Calculated properties

[LDA (VWN)] Sc5CoGa4 (space group P4/mmm, tetragonal): total magnetic moment per atom = 0.04 Bohr magnetons per atom
[vdW-DF-cx] In3AsS3 (space group Cm), -2.25% biaxial strain in the (010) plane, other dimensions held: theoretical E_g^dir = 0.501 eV
[PET-OMat-S (machine-learned potential)] Fe6ZnGe (space group P4/mmm): minimum optical phonon frequency ω_min at the Γ point (imaginary modes negative) = 145.1 cm⁻¹
[r2SCAN] ordered LaTiHf0.5Zr0.5Pt2 (space group C222, orthorhombic): Debye characteristic temperature from elastic data = 227.2 K
[PET-OMat-S (machine-learned potential)] HfAgSi2 (space group P4/nmm): bulk modulus B = 121 GPa
[PBEsol] CsKMoBr6 (space group F-43m, cubic) (remark: without LO-TO splitting): top zone-centre optical mode = 237 cm⁻¹
[r2SCAN+rVV10] Cr4ZnGa (space group P4/nmm, tetragonal) (remark: not the ground state; doubtful): theoretical E_g = 0.00 eV
[LDA] YScGaN3 (space group Imm2, orthorhombic), P = 2.5 GPa: effective mass of electrons = 0.34 m_e
[r2SCAN] ordered BaCd2Si1.5Ge0.5O7 (space group Pm, monoclinic): mean bond length between the Cd site and its 4 nearest neighbours = 2.180 Å
[GLLB-SC] Ba2TlPCl2 (space group P-6m2, hexagonal): theoretical E_g = 2.00 eV
[LDA] indium monotelluride (InTe) (space group Pm-3m, cubic): electronic density of states near the Fermi level (within about 0.2 eV) = 0.687 states/eV per atom, Fermi-surface average of v_F = 7.204 10⁵ m/s
[SOGGA] IrGe (space group Pnma, orthorhombic), P = 12 GPa: electronic density of states near the Fermi level (within about 0.2 eV) = 0.476 states/eV per atom
[PBEsol] ordered CdSe0.8Te0.2 (space group R3m, rhombohedral): ΔE_f = -0.51 eV per atom
[LDA] Hf5CoZn4 (space group P4/mmm, tetragonal): ΔE_f = -0.27 eV per atom
[r2SCAN] scheelite-type rubidium perrhenate: lattice parameter a = 5.889 Å, c lattice constant = 12.99 Å, mass density = 4.947 g/cm3, mean nearest-neighbor separation = 1.927 Å, minimum first-shell coordination distance d_min of Rb = 2.913 Å, d_max from Rb to its first coordination shell = 2.994 Å [experiment: a = 5.833, c = 13.258 Å (powder XRD), density = 4.99 g/cm³ (H0_4)]
[SevenNet-0 (machine-learned potential)] full-Heusler TiFe2Ge: longitudinal wave velocity of the polycrystalline aggregate = 5.717 km s⁻¹, S-wave velocity of the polycrystalline material = 2.422 km s⁻¹, Debye characteristic temperature from elastic data = 354.3 K